Relaxed structures from a DFT study of Ca on Al's site in Y3Al5O12 (Ia-3d)

They can include metastable forms and reference structures, such as a clean host or a free molecule. Learned potentials proposed many of the starting structures, and made any amorphous part.

A periodic cell (Al39CaO96Y24, charge +1), relaxed in r2SCAN:
160
Lattice="0 0 -12.0104 0 12.0104 0 12.0104 0 0" pbc="T T T"
Y 9.016 4.502 -12.005
Al 0.006 5.966 -11.997
Y 3.023 7.421 -11.985
Al 8.975 7.497 -12.005
Ca 0.018 11.966 -11.95
Y 3.059 1.559 -11.945
Al 3.117 10.634 -11.902
O 0.689 7.739 -11.675
O 11.204 9.923 -11.698
O 5.42 1.807 -11.638
O 6.598 4.232 -11.645
O 7.771 0.358 -11.394
O 4.206 5.641 -11.416
O 10.237 6.413 -11.417
O 2.051 11.724 -11.138
O 3.604 9.309 -10.908
O 9.598 2.602 -10.819
O 8.388 8.644 -10.801
O 2.449 3.414 -10.747
Y 0.04 3.025 -10.491
Al 6.017 3.023 -10.501
Al 11.993 8.9 -10.518
Y 6.028 8.994 -10.525
O 5.599 11.393 -10.251
O 0.375 5.404 -10.213
O 6.373 6.613 -10.229
O 11.647 0.784 -9.971
O 8.647 4.792 -9.63
O 2.639 7.214 -9.63
O 9.406 10.812 -9.607
O 3.432 1.297 -9.533
O 7.228 2.402 -9.38
O 4.821 3.658 -9.364
O 1.194 9.585 -9.427
O 10.794 8.35 -9.347
Al 4.511 0.018 -9.011
Y 7.506 0 -9.028
Al 3.04 3.047 -8.97
Al 9.015 2.996 -9.021
Al 1.51 6.005 -8.996
Y 4.518 6.012 -8.991
Al 7.511 6.003 -9.018
Y 10.506 6.001 -8.99
Al 2.973 9.01 -9.04
Al 9.018 9.013 -9.018
Al 10.501 0.014 -8.912
Y 1.515 0.1 -8.925
O 4.778 8.434 -8.676
O 7.224 9.621 -8.656
O 1.268 2.46 -8.589
O 10.795 3.597 -8.627
O 2.654 4.82 -8.37
O 8.63 7.222 -8.408
O 3.366 10.799 -8.443
O 9.338 1.216 -8.349
O 5.657 0.603 -7.804
O 6.388 5.412 -7.791
O 0.378 6.611 -7.786
O 11.647 11.368 -7.735
Al 0.004 3.003 -7.49
Y 6.021 3.02 -7.509
Y 0.002 9.019 -7.513
Al 6.001 9.019 -7.533
O 2.386 8.644 -7.26
O 3.642 2.667 -7.188
O 8.397 3.395 -7.226
O 9.61 9.383 -7.231
O 1.797 0.379 -6.551
O 10.218 5.648 -6.611
O 4.22 6.378 -6.637
O 7.786 11.643 -6.61
O 0.593 4.23 -6.363
O 6.595 7.804 -6.393
O 5.396 10.232 -6.399
O 11.441 1.769 -6.339
Al 2.987 7.495 -6.067
Y 3.054 10.519 -6.083
Al 6.012 0.014 -6.026
Al 3.027 1.525 -5.995
Y 8.985 1.52 -6.031
Y 3.009 4.513 -5.997
Al 9 4.517 -6.006
Al 6.003 6.015 -6.012
Al 12.007 6.018 -6.013
Y 9.001 7.512 -6.033
Al 8.996 10.511 -6.024
Al 12.008 11.98 -5.983
O 6.62 1.801 -5.638
O 5.4 4.239 -5.635
O 11.405 7.811 -5.625
O 0.627 10.226 -5.615
O 4.248 0.396 -5.426
O 7.786 5.652 -5.397
O 1.785 6.388 -5.403
O 10.207 11.645 -5.4
O 3.625 8.607 -4.863
O 2.388 2.636 -4.779
O 9.61 3.379 -4.794
O 8.388 9.37 -4.819
Al 6.004 3.021 -4.514
Y 12.002 3.033 -4.502
Y 5.999 9.006 -4.539
Al 12.009 9.03 -4.494
O 11.635 5.404 -4.233
O 5.611 6.633 -4.224
O 6.361 11.396 -4.233
O 0.332 0.507 -4.087
O 2.759 10.778 -3.77
O 8.617 1.222 -3.625
O 3.367 4.83 -3.595
O 9.374 7.226 -3.635
O 4.788 2.415 -3.383
O 7.214 3.624 -3.382
O 1.216 8.421 -3.35
O 10.79 9.656 -3.353
Al 3.019 8.999 -3.18
Y 10.383 0.035 -3.072
Al 1.657 11.954 -3.132
Y 4.552 0.037 -3.018
Al 7.484 -0.001 -3.025
Al 3.001 3.013 -3.004
Al 8.996 3.03 -3.006
Y 1.489 5.999 -3.028
Y 7.487 6.011 -3.015
Al 10.482 5.986 -3.04
Al 4.487 6.054 -2.993
Al 8.948 8.999 -3.049
O 1.215 3.653 -2.674
O 7.173 8.391 -2.673
O 10.797 2.424 -2.629
O 4.729 9.586 -2.619
O 8.581 10.759 -2.468
O 2.651 1.192 -2.438
O 9.357 4.798 -2.412
O 3.333 7.298 -2.366
O 6.399 0.63 -1.799
O 5.616 5.424 -1.794
O 11.617 6.552 -1.802
O 1.062 10.828 -1.767
Y 6.005 3.03 -1.508
Al 0.018 3.071 -1.512
Y 11.782 8.775 -1.503
Al 5.98 8.992 -1.519
O 9.502 8.583 -1.285
O 2.141 9.878 -1.312
O 8.369 2.67 -1.229
O 3.613 3.375 -1.228
O 10.034 0.346 -0.825
O 4.271 11.681 -0.658
O 1.784 5.598 -0.627
O 7.782 6.361 -0.607
O 0.783 1.985 -0.391
O 11.366 4.24 -0.362
O 5.397 7.777 -0.381
O 6.593 10.216 -0.398
Y 8.952 10.492 -0.051
Al 6.017 0.017 -0.011
Al 8.953 1.502 -0.043
Al 3.003 4.489 -0.007
Al 6.013 6.003 -0.005

A periodic cell (Al19CaO48Y12, charge +1), relaxed in HSE06 with forces of up to 0.14 eV/Å left:
80
Lattice="6.0052 6.0052 -6.0052 6.0052 6.0052 6.0052 6.0052 -6.0052 -6.0052" pbc="T T T"
O 11.618 0.792 -9.96
Al 10.478 0.057 -8.882
O 13.224 2.442 -8.628
O 9.292 1.293 -8.305
Al 11.985 2.98 -7.5
O 8.133 3.893 -7.311
O 7.785 -0.407 -6.626
O 6.762 -4.015 -6.405
O 12.587 4.208 -6.379
O 11.437 1.752 -6.337
Al 8.996 -1.518 -6.021
Al 6.016 -0.036 -6.003
Y 9.003 1.425 -5.987
Y 14.96 4.489 -6.041
Al 9.11 4.63 -5.889
Ca 6.017 5.959 -5.933
O 6.7 1.741 -5.665
O 10.188 -0.358 -5.4
O 13.777 6.368 -5.39
O 8.054 5.73 -5.124
O 9.601 3.3 -4.902
O 8.442 -2.612 -4.77
O 14.388 2.638 -4.779
Y 6.038 -2.987 -4.511
Al 5.985 2.899 -4.507
Y 12.024 3.01 -4.512
O 6.36 -0.616 -4.211
O 11.604 5.383 -4.248
O 12.342 0.501 -4.081
O 8.622 1.206 -3.631
O 15.398 4.844 -3.568
O 9.441 7.301 -3.549
O 7.187 3.589 -3.414
O 4.789 2.347 -3.334
O 13.226 8.418 -3.347
Y 10.389 0.036 -3.057
Al 8.982 -2.973 -3.004
Y 4.548 0.016 -2.988
Al 7.489 -0.01 -3.005
Al 3.009 3.009 -3.004
Al 8.964 3.026 -3.03
Al 10.492 5.999 -3.033
Y 13.501 5.993 -3.043
Y 7.501 6.108 -2.92
O 10.785 2.446 -2.667
O 13.224 3.653 -2.689
O 4.727 -2.446 -2.605
O 8.602 -1.227 -2.425
O 2.644 1.175 -2.439
O 9.346 4.802 -2.446
O 6.4 0.618 -1.786
O 11.644 6.549 -1.808
O 5.625 5.379 -1.725
Y 6.001 3.032 -1.503
Al 12.021 3.074 -1.534
Y 11.796 8.775 -1.495
O 8.354 2.677 -1.258
O 3.604 3.368 -1.224
O 9.527 8.615 -1.24
O 10.034 0.34 -0.833
O 4.26 -0.322 -0.643
O 7.794 6.359 -0.542
O 11.366 4.24 -0.376
Al 8.934 1.49 -0.098
Y 9.066 4.507 -0.073
Al 6.013 0.02 -0.009
Y 3.048 1.553 0.044
Al 6.009 5.969 0.028
Al 8.998 7.51 0.025
O 11.207 9.923 0.321
O 5.416 1.821 0.386
O 6.616 4.226 0.39
O 10.262 6.428 0.576
O 9.616 2.572 1.12
Al 6.008 3.04 1.526
O 8.777 4.762 2.226
O 4.822 3.7 2.688
Al 9.03 2.971 2.814
Al 7.663 5.928 2.873
O 7.082 4.817 4.255

A periodic cell (Al19CaO48Y12, charge -1), relaxed in HSE06 with forces of up to 0.15 eV/Å left:
80
Lattice="6.0052 6.0052 -6.0052 6.0052 6.0052 6.0052 6.0052 -6.0052 -6.0052" pbc="T T T"
O 11.646 0.784 -9.983
Al 10.503 0.028 -8.92
O 13.249 2.435 -8.627
O 9.327 1.216 -8.352
Al 12.009 2.999 -7.52
O 8.433 3.397 -7.198
O 7.785 -0.399 -6.612
O 6.791 -3.976 -6.374
O 11.408 1.778 -6.407
O 12.605 4.205 -6.371
Al 9.006 -1.513 -6.01
Al 6.007 0 -6.007
Y 8.986 1.499 -6.01
Al 9.099 4.496 -5.979
Y 14.985 4.5 -6.045
O 6.656 1.747 -5.643
O 10.211 -0.363 -5.414
O 13.758 6.369 -5.358
O 8.036 5.638 -5.222
O 8.442 -2.619 -4.77
O 14.413 2.643 -4.792
O 9.667 3.32 -4.792
Y 6.046 -2.975 -4.502
Al 5.979 2.914 -4.499
Y 12.008 2.979 -4.507
O 12.375 0.649 -4.26
O 6.369 -0.592 -4.206
O 11.612 5.401 -4.229
O 8.648 1.216 -3.607
O 15.41 4.814 -3.58
O 9.393 7.242 -3.573
O 7.197 3.579 -3.398
O 13.227 8.406 -3.365
O 4.792 2.346 -3.321
Al 3.004 -3.003 -3.005
Y 4.503 0.005 -2.98
Al 7.52 0.003 -3.001
Y 10.505 -0.037 -3.035
Al 3.004 3.003 -3.004
Al 9.009 3.003 -3.004
Y 7.514 6.044 -2.974
Al 10.499 6.002 -3.007
Y 13.511 6.002 -3.028
O 13.227 3.661 -2.687
O 4.792 -2.401 -2.645
O 10.821 2.426 -2.609
O 8.627 -1.237 -2.435
O 2.608 1.192 -2.428
O 9.37 4.79 -2.402
O 6.406 0.604 -1.78
O 11.648 6.598 -1.801
O 5.644 5.357 -1.749
Y 6.01 3.027 -1.499
Al 12.04 3.093 -1.51
Y 11.975 8.979 -1.507
O 8.352 2.686 -1.216
O 3.606 3.363 -1.218
O 9.577 8.625 -1.238
O 9.984 0.367 -0.786
O 4.26 -0.365 -0.651
O 7.806 6.37 -0.596
O 11.362 4.258 -0.364
Ca 0.002 0 -0.002
Al 6.006 0 -0.002
Y 3.034 1.506 0.037
Al 8.92 1.508 -0.03
Y 9.031 4.51 0.001
Al 6.007 6.005 -0.001
Al 9.013 7.518 0.002
O 5.413 1.8 0.361
O 6.611 4.228 0.398
O 11.227 9.982 0.365
O 10.235 6.406 0.604
O 9.586 2.609 1.188
Al 6.009 3.006 1.511
O 8.691 4.789 2.342
O 4.77 3.571 2.619
Al 7.516 5.978 2.911
Al 3.004 3.003 3.001
O 6.373 5.222 3.974

A periodic cell (Al19CaO48Y12, net moment 1 μB), relaxed in HSE06 with forces of up to 0.18 eV/Å left:
80
Lattice="6.0052 6.0052 -6.0052 6.0052 6.0052 6.0052 6.0052 -6.0052 -6.0052" pbc="T T T"
O 11.634 0.783 -10.014
Al 10.498 0.036 -8.933
O 13.231 2.435 -8.636
O 9.322 1.221 -8.355
Al 12.015 2.999 -7.493
O 8.418 3.392 -7.184
O 7.765 -0.387 -6.642
O 11.401 1.775 -6.395
O 12.638 4.195 -6.355
O 6.935 -3.854 -6.296
Al 9.004 -1.489 -6.107
Al 12.007 0 -6.02
Y 8.983 1.499 -6.003
Al 9.112 4.479 -5.973
Y 15.008 4.499 -5.994
Al 12.043 5.986 -6.01
O 6.647 1.751 -5.646
O 10.192 -0.382 -5.431
O 13.776 6.37 -5.353
O 8.055 5.648 -5.244
O 8.336 -2.616 -4.871
O 14.414 2.628 -4.771
O 9.682 3.311 -4.777
Al 5.984 2.92 -4.496
Y 12.021 2.971 -4.496
Y 5.905 -2.96 -4.429
O 12.367 0.64 -4.27
O 6.354 -0.594 -4.212
O 11.612 5.407 -4.23
O 8.656 1.218 -3.6
O 15.408 4.814 -3.586
O 9.378 7.251 -3.575
O 7.203 3.587 -3.399
O 13.213 8.421 -3.362
O 4.794 2.339 -3.327
Y 10.496 -0.056 -3.053
Y 4.512 0.011 -2.985
Al 7.511 0.004 -3.018
Al 3.013 2.995 -3.005
Al 9.018 3.001 -2.996
Y 7.504 6.029 -2.994
Al 10.495 6.004 -3.009
Y 13.501 6.025 -3.031
Al 14.99 9.013 -2.984
Al 8.995 8.964 -2.928
O 13.25 3.681 -2.68
O 4.772 -2.399 -2.596
O 10.862 2.421 -2.566
O 8.614 -1.266 -2.51
O 2.594 1.179 -2.409
O 9.371 4.789 -2.405
O 6.417 0.596 -1.779
O 5.639 5.36 -1.764
O 11.631 6.603 -1.799
Y 6.024 3.016 -1.508
Al 12.067 3.161 -1.505
Y 11.967 8.972 -1.51
O 8.355 2.687 -1.219
O 3.629 3.341 -1.228
O 9.579 8.632 -1.208
O 9.987 0.359 -0.793
O 4.286 -0.391 -0.65
O 7.801 6.371 -0.609
O 11.352 4.256 -0.343
Y 3.159 1.453 0.042
Al 8.926 1.511 -0.037
Y 9.011 4.509 -0.002
Al 11.995 6.015 0.002
Al 9 7.51 0.014
O 5.431 1.786 0.358
O 6.604 4.228 0.389
O 11.258 10.012 0.368
O 10.22 6.397 0.607
O 9.589 2.609 1.196
Al 6.003 3.008 1.503
O 8.695 4.786 2.344
O 4.712 3.547 2.571
Al 7.51 5.966 2.899
O 6.357 5.21 3.957
Ca 6.035 6.027 5.974

A periodic cell (Al19CaO48Y12, net moment 1 μB), relaxed in HSE06 with forces of up to 0.24 eV/Å left:
80
Lattice="6.0052 6.0052 -6.0052 6.0052 6.0052 6.0052 6.0052 -6.0052 -6.0052" pbc="T T T"
O 11.661 0.792 -9.964
Al 10.507 0.037 -8.908
O 13.307 2.453 -8.58
O 9.324 1.221 -8.354
Al 12.016 2.996 -7.512
O 8.43 3.394 -7.207
O 7.796 -0.395 -6.616
O 6.764 -4.003 -6.373
O 11.412 1.777 -6.399
O 12.587 4.217 -6.365
Y 14.862 4.552 -6.052
Al 9.017 -1.506 -6.021
Al 6.021 -0.007 -6.014
Y 9.011 1.488 -6.007
Al 9.089 4.496 -5.974
Ca 17.983 5.988 -5.984
O 6.669 1.751 -5.672
O 10.22 -0.369 -5.4
O 13.731 6.399 -5.359
O 8.024 5.643 -5.219
O 8.441 -2.626 -4.794
O 14.386 2.666 -4.78
O 9.659 3.318 -4.794
Y 6.053 -2.966 -4.499
Al 5.956 2.837 -4.505
Y 11.991 2.982 -4.499
O 6.384 -0.596 -4.211
O 12.379 0.643 -4.247
O 11.606 5.407 -4.23
O 8.647 1.216 -3.605
O 15.423 4.825 -3.601
O 9.403 7.268 -3.512
O 7.155 3.583 -3.446
O 13.247 8.404 -3.409
O 4.772 2.326 -3.329
Al 9.03 -2.964 -3.065
Al 3.031 -3.008 -3.028
Y 4.515 -0.012 -2.977
Al 7.522 0.002 -3.002
Y 10.512 -0.023 -3.021
Al 8.999 3.003 -3.014
Al 15.005 3.01 -3.002
Al 10.506 6 -2.996
Y 13.513 5.991 -3.024
Y 7.523 6.059 -2.955
O 13.222 3.664 -2.68
O 4.807 -2.413 -2.647
O 10.812 2.42 -2.609
O 8.637 -1.244 -2.435
O 2.61 1.193 -2.421
O 9.362 4.787 -2.41
O 6.407 0.599 -1.779
O 11.664 6.599 -1.803
O 5.652 5.367 -1.74
Y 12.11 8.968 -1.575
Y 5.998 3.038 -1.513
Al 12.032 3.084 -1.511
O 8.337 2.697 -1.233
O 3.604 3.373 -1.233
O 9.681 8.638 -1.137
O 9.956 0.357 -0.77
O 4.245 -0.367 -0.654
O 7.829 6.391 -0.578
O 11.373 4.257 -0.364
Al 5.976 0.02 0.002
Y 3.019 1.503 -0.003
Al 8.905 1.529 -0.037
Y 9.037 4.509 -0.005
Al 6.014 6.006 0.01
Al 9.019 7.503 0.092
O 5.384 1.812 0.348
O 11.078 9.863 0.286
O 6.619 4.23 0.387
O 10.253 6.395 0.627
O 9.602 2.614 1.174
Al 6.006 3.007 1.486
O 8.697 4.785 2.347
O 4.791 3.57 2.63
Al 7.522 5.973 2.922
O 6.384 5.22 3.999

A periodic cell (Al19CaO48Y12, charge +1), relaxed in DD-RSH-CAM:
80
Lattice="6.0052 6.0052 -6.0052 6.0052 6.0052 6.0052 6.0052 -6.0052 -6.0052" pbc="T T T"
O 11.621 0.784 -9.954
Al 10.483 0.058 -8.879
O 13.225 2.455 -8.629
O 9.293 1.288 -8.317
Al 11.986 2.977 -7.5
O 8.127 3.919 -7.302
O 7.787 -0.41 -6.606
O 6.751 -4.007 -6.402
O 12.572 4.203 -6.378
O 11.454 1.752 -6.332
Y 14.962 4.486 -6.052
Al 8.997 -1.524 -6.021
Al 6.015 -0.035 -6.006
Y 8.997 1.423 -5.985
Al 9.101 4.642 -5.887
Ca 6.015 5.965 -5.931
O 6.687 1.737 -5.666
O 10.183 -0.359 -5.411
O 13.775 6.362 -5.404
O 8.051 5.741 -5.13
O 9.581 3.306 -4.911
O 8.457 -2.614 -4.768
O 14.4 2.645 -4.783
Y 6.041 -2.99 -4.511
Al 5.981 2.896 -4.513
Y 12.02 3.015 -4.509
O 6.356 -0.604 -4.211
O 11.605 5.398 -4.242
O 12.343 0.476 -4.073
O 8.621 1.2 -3.622
O 15.399 4.849 -3.55
O 9.436 7.302 -3.531
O 7.184 3.564 -3.417
O 4.793 2.361 -3.333
O 13.232 8.433 -3.347
Y 10.386 0.031 -3.061
Al 8.983 -2.972 -3.001
Y 4.544 0.021 -2.985
Al 7.484 -0.01 -3.005
Al 3.009 3.009 -3.006
Al 8.96 3.027 -3.029
Al 10.487 6.001 -3.033
Y 13.504 5.99 -3.043
Y 7.502 6.116 -2.921
O 10.786 2.465 -2.667
O 13.222 3.641 -2.69
O 4.731 -2.464 -2.608
O 2.647 1.17 -2.458
O 9.343 4.804 -2.456
O 8.601 -1.225 -2.446
O 6.396 0.602 -1.787
O 11.644 6.543 -1.816
O 5.628 5.392 -1.722
Y 6.005 3.037 -1.503
Al 12.023 3.078 -1.533
Y 11.791 8.779 -1.495
O 8.368 2.675 -1.258
O 3.591 3.363 -1.223
O 9.518 8.617 -1.237
O 10.03 0.336 -0.83
O 4.261 -0.318 -0.627
O 7.8 6.359 -0.527
O 11.376 4.243 -0.376
Al 8.93 1.482 -0.104
Y 9.069 4.505 -0.069
Al 6.011 0.019 -0.007
Al 6.012 5.966 0.028
Al 9 7.514 0.026
Y 3.053 1.554 0.05
O 11.22 9.925 0.319
O 5.431 1.826 0.386
O 6.598 4.223 0.39
O 10.26 6.427 0.558
O 9.601 2.565 1.111
Al 6.012 3.039 1.529
O 8.782 4.757 2.237
O 4.825 3.686 2.687
Al 9.038 2.965 2.8
Al 7.668 5.918 2.874
O 7.098 4.824 4.259

A periodic cell (Al19CaO48Y12, net moment 1 μB), relaxed in DD-RSH-CAM:
80
Lattice="6.0052 6.0052 -6.0052 6.0052 6.0052 6.0052 6.0052 -6.0052 -6.0052" pbc="T T T"
O 11.659 0.764 -9.978
Al 10.508 0.034 -8.913
O 13.277 2.456 -8.596
O 9.325 1.215 -8.369
Al 12.007 2.991 -7.515
O 8.44 3.389 -7.205
O 7.79 -0.389 -6.592
O 6.775 -3.958 -6.374
O 11.418 1.777 -6.4
O 12.574 4.208 -6.368
Y 14.835 4.53 -6.088
Al 9.006 -1.511 -6.01
Y 9.014 1.489 -6.021
Al 9.091 4.492 -5.975
O 6.623 1.766 -5.684
O 10.213 -0.367 -5.421
O 13.728 6.392 -5.372
O 8.019 5.633 -5.241
O 8.462 -2.624 -4.771
O 14.415 2.661 -4.798
O 9.649 3.312 -4.794
Y 6.069 -2.95 -4.493
Y 11.995 2.971 -4.501
Al 6.016 2.783 -4.43
O 12.369 0.629 -4.254
O 6.368 -0.568 -4.21
O 11.607 5.416 -4.232
O 8.639 1.213 -3.596
O 15.426 4.818 -3.58
O 9.395 7.25 -3.527
O 7.181 3.556 -3.407
O 13.234 8.42 -3.395
O 4.785 2.322 -3.307
Al 3.028 -3.009 -3.027
Y 4.501 -0.015 -2.967
Al 7.514 -0.001 -3.001
Y 10.497 -0.044 -3.042
Al 9.015 2.999 -3
Al 15.004 3.002 -3.006
Al 10.504 6 -3.004
Y 13.516 5.983 -3.035
Y 7.524 6.062 -2.962
O 13.223 3.658 -2.693
O 4.804 -2.424 -2.649
O 10.822 2.432 -2.605
O 8.624 -1.243 -2.45
O 2.602 1.187 -2.444
O 9.367 4.788 -2.422
O 6.403 0.582 -1.778
O 11.668 6.589 -1.818
O 5.653 5.377 -1.743
Y 12.081 8.964 -1.598
Y 6.001 3.044 -1.488
Al 12.039 3.107 -1.515
O 8.358 2.69 -1.221
O 3.585 3.366 -1.223
O 9.678 8.688 -1.157
O 9.95 0.338 -0.757
O 4.245 -0.364 -0.635
O 7.828 6.391 -0.581
O 11.378 4.265 -0.365
Al 5.975 0.017 0.003
Ca 12.004 0.058 -0.021
Y 3.029 1.511 0.028
Al 8.908 1.518 -0.032
Y 9.039 4.514 -0.003
Al 6.016 6.008 0.002
Al 12.01 5.999 -0.017
Al 9.036 7.53 0.022
O 5.4 1.813 0.349
O 6.604 4.23 0.388
O 11.159 9.927 0.433
O 10.244 6.405 0.595
O 9.582 2.611 1.177
Al 6.005 3.009 1.485
O 8.693 4.783 2.356
O 4.79 3.556 2.619
Al 7.515 5.969 2.909
Al 3.028 3.01 2.994
O 6.371 5.222 3.983

A periodic cell (Al19CaO48Y12, charge -1), relaxed in DD-RSH-CAM with forces of up to 0.13 eV/Å left:
80
Lattice="6.0052 6.0052 -6.0052 6.0052 6.0052 6.0052 6.0052 -6.0052 -6.0052" pbc="T T T"
O 11.648 0.774 -9.976
Al 10.505 0.032 -8.914
O 13.247 2.45 -8.63
O 9.325 1.215 -8.361
Al 12.009 3 -7.521
O 8.452 3.398 -7.194
O 7.787 -0.399 -6.596
O 6.78 -3.969 -6.372
O 11.423 1.78 -6.406
O 12.592 4.202 -6.368
Al 9.006 -1.514 -6.01
Al 6.007 0 -6.007
Y 8.983 1.5 -6.011
Al 9.104 4.499 -5.975
Y 14.984 4.497 -6.048
O 6.644 1.745 -5.646
O 10.208 -0.36 -5.427
O 13.756 6.367 -5.37
O 8.043 5.641 -5.233
O 8.457 -2.622 -4.772
O 14.426 2.645 -4.794
O 9.658 3.319 -4.793
Y 6.049 -2.974 -4.498
Al 5.975 2.908 -4.501
Y 12.007 2.975 -4.507
O 12.372 0.637 -4.262
O 6.367 -0.58 -4.203
O 11.613 5.416 -4.227
O 8.651 1.214 -3.593
O 15.411 4.818 -3.561
O 9.39 7.24 -3.557
O 7.193 3.559 -3.4
O 13.225 8.419 -3.363
O 4.793 2.354 -3.32
Al 3.004 -3.003 -3.005
Y 4.503 0.006 -2.977
Al 7.521 0.002 -3.001
Y 10.502 -0.04 -3.037
Al 3.004 3.003 -3.005
Al 9.009 3.003 -3.004
Y 7.517 6.047 -2.973
Al 10.499 6.003 -3.007
Y 13.512 6.001 -3.031
O 13.226 3.652 -2.688
O 4.794 -2.414 -2.647
O 10.825 2.446 -2.608
O 8.63 -1.235 -2.451
O 2.607 1.188 -2.447
O 9.368 4.792 -2.415
O 6.405 0.588 -1.782
O 11.651 6.586 -1.805
O 5.646 5.369 -1.747
Y 6.011 3.03 -1.501
Al 12.044 3.098 -1.508
Y 11.972 8.978 -1.511
O 8.361 2.687 -1.216
O 3.593 3.361 -1.215
O 9.562 8.628 -1.236
O 9.976 0.365 -0.776
O 4.262 -0.362 -0.639
O 7.81 6.367 -0.583
O 11.374 4.26 -0.361
Ca 0.002 0 -0.002
Al 6.006 0 -0.002
Y 3.035 1.509 0.04
Al 8.914 1.506 -0.033
Y 9.035 4.508 0.002
Al 6.006 6.005 -0.002
Al 9.012 7.518 0.001
O 5.426 1.804 0.359
O 6.596 4.225 0.397
O 11.238 9.975 0.362
O 10.232 6.405 0.589
O 9.566 2.608 1.184
Al 6.009 3.006 1.511
O 8.693 4.79 2.352
O 4.772 3.556 2.621
Al 7.513 5.974 2.905
Al 3.005 3.003 3.001
O 6.371 5.232 3.967

A periodic cell (Al19CaO48Y12, net moment 1 μB), relaxed in DD-RSH-CAM with forces of up to 0.17 eV/Å left:
80
Lattice="6.0052 6.0052 -6.0052 6.0052 6.0052 6.0052 6.0052 -6.0052 -6.0052" pbc="T T T"
O 11.633 0.775 -10.005
Al 10.496 0.037 -8.933
O 13.237 2.453 -8.638
O 9.319 1.219 -8.371
Al 12.017 3.003 -7.495
O 8.432 3.395 -7.181
O 7.766 -0.381 -6.653
O 11.418 1.779 -6.399
O 6.934 -3.834 -6.268
O 12.625 4.194 -6.35
Al 9.019 -1.468 -6.168
Al 12.008 0.002 -6.022
Y 8.973 1.508 -6.006
Al 9.116 4.482 -5.97
Y 15.013 4.505 -5.976
Al 12.038 5.986 -6.011
O 6.633 1.745 -5.647
O 10.183 -0.376 -5.459
O 13.767 6.372 -5.368
O 8.066 5.647 -5.246
O 8.369 -2.567 -4.889
O 14.42 2.633 -4.769
O 9.667 3.309 -4.78
Al 5.985 2.918 -4.501
Y 12.01 2.962 -4.491
Y 5.906 -2.967 -4.443
O 12.362 0.622 -4.271
O 6.356 -0.581 -4.211
O 11.606 5.423 -4.228
O 8.663 1.21 -3.585
O 15.406 4.817 -3.576
O 9.367 7.254 -3.547
O 7.203 3.569 -3.401
O 13.209 8.435 -3.359
O 4.799 2.348 -3.333
Y 10.492 -0.069 -3.054
Y 4.509 0.011 -2.982
Al 7.517 -0.007 -3.017
Al 3.013 2.989 -3.011
Al 9.021 3 -2.994
Y 7.503 6.028 -2.989
Al 10.489 6.002 -3.007
Y 13.494 6.02 -3.041
Al 14.99 9.013 -2.982
Al 9.007 8.951 -2.87
O 13.248 3.662 -2.679
O 4.775 -2.412 -2.6
O 10.868 2.434 -2.565
O 8.623 -1.274 -2.525
O 2.596 1.173 -2.426
O 9.36 4.793 -2.419
O 6.42 0.576 -1.782
O 5.636 5.375 -1.763
O 11.626 6.596 -1.804
Y 6.032 3.021 -1.513
Al 12.083 3.142 -1.488
Y 11.974 8.975 -1.502
O 8.369 2.687 -1.216
O 3.625 3.337 -1.246
O 9.568 8.63 -1.18
O 9.98 0.357 -0.783
O 4.281 -0.384 -0.638
O 7.805 6.369 -0.589
O 11.356 4.258 -0.351
Ca 0.038 0.035 -0.04
Y 3.139 1.46 0.036
Al 8.923 1.507 -0.04
Y 9.018 4.509 -0.003
Al 11.992 6.01 -0.001
Al 8.998 7.505 0.033
O 5.432 1.793 0.353
O 6.583 4.223 0.39
O 11.27 10.008 0.367
O 10.22 6.397 0.601
O 9.584 2.605 1.192
Al 5.995 3.006 1.505
O 8.695 4.782 2.352
O 4.71 3.522 2.589
Al 7.511 5.961 2.893
O 6.358 5.218 3.946
